| Crystal | Symmetry | System | Functional | Result | expt. |
|---|---|---|---|---|---|
| ordered PtGe₀.₃₇₅Si₀.₆₂₅ | Pm, #6 | - | DFT-r2SCAN | formation enthalpy -0.6 eV per atom | - |
| Cr₃NbO₉Rb | Pmn2₁, #31 | - | PBE+U | largest local spin magnetic moment μ_spin 2.440 μ_B | - |
| Co₂NiRu₂Si₁₀ | Cm, #8 | +3% biaxial strain in the (001) plane | DFT-PBEsol | first-shell Co bond distance (max.) 2.380 Å; perpendicular strain ε⊥ along the (001) normal -4.075 % | - |
| Ni2MgSn | Fm-3m | - | WC | D(E) averaged from about 0.2 eV below to about 0.2 eV above EF 0.495 states/eV per atom; average band velocity magnitude at EF 6.554 10⁵ m/s | - |
| P | Cmce | - | PBE+D3(BJ) | volume per atom 18 Å3/atom | volume = 19.03 Å³/atom (293 K, diffraction) |
| CdS | P6₃/mmc, #194 | - | DFT-PBEsol | calculated direct gap Eg,dir 0.388 eV | CdS (P63mc): band gap = 2.4 eV (bulk) |
| Ga7AlN8 | Cm | -1.5% uniaxial strain along [010] | DFT-PBE | directional harmonic mean hole mass ⟨1/mh*⟩⁻¹ 0.466 m_e; E_strain 2.399 meV atom⁻¹; uniaxial stress (+ tensile, − compressive) -4.340 GPa | - |
| PdTe₂ | - | atomically thin sheet | DFT-r2SCAN | EA 3.9 eV | - |